Cu2FeSnS4 (CFTS) in Fmm2, uniaxially strained by +1.5% along [100]; PBEsol; volume: 19.1 Å³/atom; vs expt.: unstrained Cu2FeSnS4 (P-42m): volume 19.84 Å³/atom (diffraction)
Sr3ZrSn2O9 in Cmmm, (010) plane strained biaxially by -2%; rigid-ion Morse (force field); volume: 13.4 Å³/atom
InGaP2 in P3m1, ordering with P3m1 symmetry, 25% of pairs unlike; PET-MAD-S 1.6 (machine-learned potential); volume: 23.0 Å³/atom
Mg2Cu3Ag in R-3m; LDA; volume: 14.5 Å³/atom